Calculated properties

formula, space group, case, functional, remark, result, experimental value
CsK3Zn2Se4, "Cm, no. 8", -, DFT (r2SCAN), -, conduction-band effective mass 0.26 mₑ, -
LaInGe, "P3m1, no. 156", -, DFT (PBEsol), -, G_VRH 35.11 GPa; Hill Young's modulus EH 87.84 GPa; elastic tensor component C11 125.9 GPa; elastic tensor component C12 40.26 GPa; elastic tensor component C13 44.88 GPa; elastic tensor component C33 57.41 GPa, -
CuSn2, "Fm-3m, no. 225", -, DFT (r2SCAN), -, length of lattice vector a 6.427 angstrom; mass density 7.529 g/cc; nearest-neighbor distance averaged over all atoms 2.783 angstrom, -
SrPbFeTaO6, "F-43m, no. 216", -, DFT (PBEsol), not the ground state, formation enthalpy -2.22 eV per atom, -
Sc6As2PSe3, "C2/m, no. 12", -, OFR2, -, theoretical bandgap energy 0.00 eV, -
Ba2LuO3Cl, "P4/nmm, no. 129", -, WC, -, directional harmonic mean hole mass ⟨1/mh*⟩⁻¹ 1.396 mₑ, -
TaNbWSi6, "Fmm2, no. 42", -, WC, -, density of states within about 0.2 eV of the Fermi energy 0.264 states/eV per atom, -
rock-salt InP, Fm-3m, "+1% biaxial strain in the (110) plane, other dimensions held", DFT (PBEsol), -, softest optical mode frequency at q = 0 (negative if unstable) 153.0 cm-1, -
Ag3Si, "P6_3/mmc, no. 194", -, r2SCAN-L, -, formation enthalpy 0.24 eV per atom, -
Na4GaBr5, "I4/m, no. 87", -, PET-OMat-S (machine-learned potential), -, G_VRH 10.27 GPa; Hill Young's modulus EH 26.12 GPa; isotropic Poisson ratio (VRH) 0.271; polycrystalline longitudinal elastic wave velocity vl 3.165 km/s; transverse sound velocity vt of the polycrystalline aggregate 1.774 km/s; elastic-constant Debye temperature TD 192.3 K, -
Ca2AuO2Br, R-3m, -3% biaxial strain in the (0001) plane, hybrid DFT (HSE06), -, theoretical bandgap energy 3.93 eV, -
Pb2CaSbBr2Cl, "P4/mmm, no. 123", -, PET-OMAD-S (machine-learned potential), -, formation enthalpy -0.99 eV per atom, -
WAlO4, "Cmmm, no. 65", -, vdW-DF3-opt2, -, theoretical bandgap energy 0.00 eV, -
Cu2CdSiSe2Te2, "C2, no. 5", -, DFT (r2SCAN), -, mean atomic volume 25.1 Å³/atom, -
Sn2PbSi, "I-42d, no. 122", -, DFT (r2SCAN), -, density of states within about 0.2 eV of the Fermi energy 0.043 states/eV per atom, -
PbSn2ZnS4, "Cm, no. 8", -, MACE-MPA-0 (machine-learned potential), -, formation enthalpy -0.51 eV per atom, -
Bi2O2Se, I4/mmm, at 7.5 GPa, hybrid DFT (HSE06), -, theoretical bandgap energy 1.29 eV, -
Ag4TeSe, P4mm, -, optB88-vdW, -, mean atomic volume 26.1 Å³/atom, -
rock-salt zirconium monoxide, -, -, DFT (PBEsol), -, mean atomic volume 11.6 Å³/atom, volume = 12.33 Å³/atom (diffraction)
YScCSe, "P-6m2, no. 187", -, PET-OMAD-S (machine-learned potential), without LO-TO splitting, top zone-centre optical mode 531 cm-1, -
CsAg2RhF6, R-3, -, DFT (PBEsol), doubtful, directional harmonic mean hole mass ⟨1/mh*⟩⁻¹ 7.411 mₑ, -
Au2InAl3, "P-4m2, no. 115", -, hybrid DFT (HSE06), -, softest optical mode frequency at q = 0 (negative if unstable) 70.39 cm-1, -
Ba2Sr2Ca4Si3Ge, I4mm, -, DFT (r2SCAN), -, formation enthalpy -0.56 eV per atom, -
MgGeN2, P3m1, -, rMS-RPBEl, doubtful: the gap is so narrow that the bands may be inverted, directional harmonic mean hole mass ⟨1/mh*⟩⁻¹ 0.369 mₑ, -